Simulation summary

## AgAl$_{3}$ (#123)
PBEsol results
ΔH$_{f}$: -0.03 eV atom⁻¹

## Pt$_{2}$Mo$_{5}$Ta (#115)
PBEsol results
ΔH$_{f}$: -0.19 eV atom⁻¹

## RbSe$_{3}$Cl (#160)
SevenNet-l3i5 (machine-learned potential) results
remark: doubtful: it relaxed to a cell whose proportions differ from the given one's by over 8%
volume per atom: 34.4 Å³/atom

## AlSc$_{2}$N$_{3}$ (#164), (10$\bar{1}$0)-plane biaxial strain: +1%
PET-OMat-S (machine-learned potential) results
volume per atom: 10.7 Å³/atom

## ordered In$_{0.5}$Al$_{0.5}$N (#156), (0001)-plane biaxial strain: -0.8%
GW (G₀W₀@PBE) results
calculated direct band gap: 1.849 eV
experiment: In0.5Al0.5N (alloy, wurtzite, P63mc): optical gap = 2.56 eV (film, sputtered on sapphire, degenerate n-type 10^20-10^21 cm-3, Burstein-Moss shifted)

## osmium (Os) (#194), (0001)-plane biaxial strain: +1.6%
PBEsol results
lattice parameter a: 2.772 Å
length of lattice vector c: 4.273 Å
calculated density: 22.23 g/cm^3
mean nearest-neighbour distance: 2.669 Å
shortest Os–neighbor distance in the first coordination shell: 2.669 Å
d$_{max}$ from Os to its first coordination shell: 2.772 Å
experiment: unstrained Os (hcp, P63/mmc): density = 22.5 g/cm³ (293 K); unstrained Os (hexagonal, P63/mmc): a = 2.734 Å (298 K)

## GaYN$_{2}$ (#115)
PET-MAD-S 1.6 (machine-learned potential) results
elastic constant C$_{44}$: 48.20 GPa
ν$_{H}$: 0.361
isotropic aggregate V$_{P}$: 6.083 km s⁻¹
polycrystalline transverse sound velocity: 2.835 km s⁻¹
Debye temperature from elastic constants: 389.2 K

## WPt2 (Immm)
PBEsol results
volume per atom: 15.0 Å³/atom

## B2 ZnY, (001)-plane biaxial strain: +1%
PBEsol results
remark: doubtful
lattice strain perpendicular to the (001) planes: -1.021 %

## rock-salt barium selenide
LDA results
bulk elastic modulus: 45 GPa
experiment: bulk modulus = 43.4 GPa

## fluorite-type In$_{2}$Pt
PBEsol results
volume per atom: 21.6 Å³/atom
experiment: volume = 21.48 Å³/atom (diffraction)

## PtS (P42/mmc), +1.5% uniaxial strain along [001]
r2SCAN results
lattice parameter a: 3.472 Å
length of lattice vector c: 6.203 Å
calculated density: 10.09 g/cm^3
mean nearest-neighbour distance: 2.328 Å
shortest S–neighbor distance in the first coordination shell: 2.328 Å
d$_{max}$ from S to its first coordination shell: 2.328 Å
experiment: unstrained PtS (P42/mmc): density = 10.04 g/cm³ (298 K); unstrained PtS (tetragonal, P42/mmc): a = 3.48, c = 6.11 Å (X-ray diffraction)

## cristobalite-type BAsO4 (I-4)
PBEsol results
elastic constant C$_{33}$: 106.2 GPa
elastic constant C$_{44}$: 49.09 GPa
ν$_{H}$: 0.189
isotropic aggregate V$_{P}$: 5.470 km s⁻¹
polycrystalline transverse sound velocity: 3.388 km s⁻¹
Debye temperature from elastic constants: 491.2 K

## Ge$_{2}$SiC (#115), -1% [001] uniaxial strain
r2SCAN results
DOS within ~0.2 eV of E$_{F}$: 0.040 states/eV per atom
energy difference ΔE with respect to the unstrained lattice: 0.998 meV per atom
stress along the uniaxial loading direction (positive for tension): -1.852 GPa

## AlGa$_{2}$P$_{2}$As (#156)
PBEsol results
volume per atom: 21.0 Å³/atom

## cubic sodium sulphide
PBE results
bulk elastic modulus: 28 GPa
experiment: bulk modulus = 49.4 GPa (antifluorite, isothermal, literature value used as model input)

## ScGa2AlN4 (P-4m2)
PET-OMat-S (machine-learned potential) results
elastic constant C$_{44}$: 83.57 GPa
ν$_{H}$: 0.294
isotropic aggregate V$_{P}$: 7.630 km s⁻¹
polycrystalline transverse sound velocity: 4.120 km s⁻¹
Debye temperature from elastic constants: 595.2 K

## barium metal-I, pressure: 1.5 GPa
LDA results
DOS within ~0.2 eV of E$_{F}$: 1.296 states/eV per atom
mean carrier speed at the Fermi energy: 4.103 10⁵ m/s
G$_{VRH}$: 7.17 GPa
aggregate Young's modulus Y (VRH): 18.20 GPa
elastic constant C$_{11}$: 16.60 GPa
elastic constant C$_{12}$: 11.37 GPa
experiment: Ba (A2, Im-3m) at ambient pressure: shear modulus = 4.86 GPa (298 K); Ba (Im-3m) at ambient pressure: C11 = 12.6 GPa (single crystal), C12 = 8 GPa (single crystal); Ba (bcc, Im-3m) at ambient pressure: Young's modulus = 12.65 GPa

## rock-salt SrO (Fm-3m), -1% biaxial strain in the (111) plane
GLLB-SC results
remark: doubtful
harmonic mean of the directional hole effective masses: 1.041 m_e

## zinc-blende ZnS (#216)
PBEsol results
harmonic mean of the directional hole effective masses: 0.355 m_e
G$_{VRH}$: 34.55 GPa
aggregate Young's modulus Y (VRH): 90.60 GPa
elastic constant C$_{11}$: 107.9 GPa
elastic constant C$_{12}$: 66.10 GPa
experiment: hole mass = 0.59 m_e (zincblende, 300 K), shear modulus = 31.5 GPa (sphalerite, 298 K, isotropic average), Young's modulus = 74.5 GPa (Cleartran grade), C11 = 104.6 GPa (single crystal, 300 K), C12 = 65 GPa (sphalerite, single crystal, 298 K)

## AlIrRhTi (#99)
MACE-MPA-0 (machine-learned potential) results
remark: doubtful: the cell is unstable against strain in DFT
bulk elastic modulus: 217 GPa

## KMgH3 (Pm-3m), -2.25% uniaxial strain along [111], other dimensions held
HSE06 results
calculated E$_{gap}$: 3.70 eV

## 3C-SiC (F-43m)
HSEsol results
calculated E$_{gap}$: 2.19 eV
experiment: band gap = 2.39 eV (3C, 298 K)

## GaRu$_{2}$Ta$_{3}$ (#123)
MACE-MPA-0 (machine-learned potential) results
elastic constant C$_{44}$: 69.40 GPa
ν$_{H}$: 0.340
isotropic aggregate V$_{P}$: 4.639 km s⁻¹
polycrystalline transverse sound velocity: 2.283 km s⁻¹
Debye temperature from elastic constants: 300.5 K

## ordered PtTe$_{0.75}$S$_{0.25}$ (#121)
PBEsol results
bulk elastic modulus: 103 GPa

## rock-salt LaSe (Fm-3m), +1.5% biaxial strain in the (001) plane, other dimensions held
PBEsol results
DOS within ~0.2 eV of E$_{F}$: 0.625 states/eV per atom
mean carrier speed at the Fermi energy: 6.564 10⁵ m/s
free-carrier plasma energy averaged over all directions: 5.348 eV
ω$_{p}$ (basal plane): 5.292 eV
ω$_{p}$ ∥ c: 5.458 eV
mean ρ$_{0}$ × λ over crystal directions: 12.07 10⁻¹⁶ Ω m²

## MoW$_{2}$VC$_{4}$ (#25)
PBEsol results
minimum optical phonon frequency ω$_{min}$ at the Γ point (imaginary modes negative): 173.1 cm-1
electron-phonon mass enhancement parameter λ: 0.387
electronic mean free path at T = 300 K: 6.809 nm

## AlB2-type HfB2 (P6/mmm)
PBEsol results
elastic constant C$_{33}$: 475.0 GPa
elastic constant C$_{44}$: 277.6 GPa
ν$_{H}$: 0.135
isotropic aggregate V$_{P}$: 7.312 km s⁻¹
polycrystalline transverse sound velocity: 4.751 km s⁻¹
Debye temperature from elastic constants: 726.7 K
experiment: Poisson's ratio = 0.12 (AlB2 type), Debye temperature = 550 K

## InAu$_{2}$Sc (#225)
PET-OMAD-S (machine-learned potential) results
ΔH$_{f}$: -0.66 eV atom⁻¹

## zinc silicon nitride (ZnSiN$_{2}$) (#166)
PBE+D3+U results
electron band mass: 0.41 m_e

## rutile-type ruthenium(IV) oxide, with the lattice vectors of RhO$_{2}$
PBEsol results
phonon contribution to the basal-plane electrical resistivity at 300 K: 40.71 μΩ·cm
e-ph resistivity at 300 K (I ∥ c): 42.09 μΩ·cm
electron-phonon mass enhancement parameter λ: 1.030
electronic mean free path at T = 300 K: 4.306 nm
experiment: unstrained RuO2 (P42/mnm): resistivity = 36 μΩ cm (along c, 295 K, AC four-probe); unstrained RuO2 (rutile, P42/mnm): resistivity = 35 μΩ cm (300 K)

## AlAg (#164)
r2SCAN results
minimum optical phonon frequency ω$_{min}$ at the Γ point (imaginary modes negative): 54.97 cm-1
phonon contribution to the basal-plane electrical resistivity at 300 K: 7.777 μΩ·cm
e-ph resistivity at 300 K (I ∥ c): 9.896 μΩ·cm
electron-phonon mass enhancement parameter λ: 0.337
electronic mean free path at T = 300 K: 19.54 nm